Computed values

MgCd2HgTe4 (space group P3m1) was studied in HSE, where its theoretical E_g (direct) equals 1.141 eV.

Experimentally, BaCd2As2 (P-3m1) has a band gap of 0.73 eV (powder, photoluminescence). CaAl2Si2-type BaCd2As2 (space group P-3m1) was studied in mBEEF, where its theoretical E_g (direct) equals 0.702 eV.